In the lab, Zr5AlSn3 (P63/mcm) shows a volume of 21.16 Å³/atom (diffraction). At the r²SCAN level, hexagonal Zr₅AlSn₃ in P6₃/mcm, hexagonal shows a cell volume per atom of 21.5 Å3/atom. At the r2SCAN+rVV10 level, rhombohedral ZnSiBiSb in R3m, rhombohedral shows a cell volume per atom of 28.8 Å3/atom. According to r²SCAN, tetragonal Mo₄N₃ in I4/mmm, tetragonal has a cell volume per atom of 11.0 Å3/atom. As measured, La2(HPO3)3 (Pnma) has a volume of 12.57 Å³/atom (295 K, diffraction). According to r²SCAN, La2(HPO3)3 in Pnma has a cell volume per atom of 12.6 Å3/atom. At the r2SCANh level, Ba8MgSn7O16 in Cm shows a cell volume per atom of 19.9 Å3/atom. At the r2SCAN+rVV10 level, hexagonal Sc₄Sb₃Te in P6₃/mmc, hexagonal shows a cell volume per atom of 25.2 Å3/atom. At the r2SCAN+rVV10 level, triclinic Pd₄Ag₇Au in P1, triclinic shows a cell volume per atom of 16.1 Å3/atom. At the r²SCAN level, orthorhombic V₄₀Si₁₀C₂₁ in Amm2, orthorhombic (NM calculation) shows a cell volume per atom of 10.8 Å3/atom.